[revPBE] Pt₂Si₃ in P6₃/mmc, hexagonal: mean atomic volume = 16.4 Å^3/atom
[PBEsol] BaSrTi₂O₆ in Cm, monoclinic, +3% (001) biaxial strain: mean atomic volume = 12.7 Å^3/atom
[SevenNet-0 (machine-learned potential)] ZrGe₂SiO₈ in C2/m, monoclinic: mean atomic volume = 10.1 Å^3/atom
[LDA] Sn₂TiTaO₆ in Pmm2, orthorhombic: mean atomic volume = 12.4 Å^3/atom
[PET-OMAD-S (machine-learned potential)] Ir₆GeSi₂ in P6̄, hexagonal: mean atomic volume = 14.1 Å^3/atom
[PBE] rock-salt SrTe in Fm-3m, +2.4% uniaxial strain along [001]: mean atomic volume = 38.7 Å^3/atom
[PET-OMat-S (machine-learned potential)] Co₄HfZrSi₄ in Cmmm, orthorhombic, 2.5 GPa: mean atomic volume = 13.3 Å^3/atom
[PBE] alpha-GaAsO₄ in P3₁21, trigonal, +1% (0001) biaxial strain: mean atomic volume = 14.9 Å^3/atom [experimental value: unstrained GaAsO4 (P3121): volume 13.63 Å³/atom (293 K, diffraction)]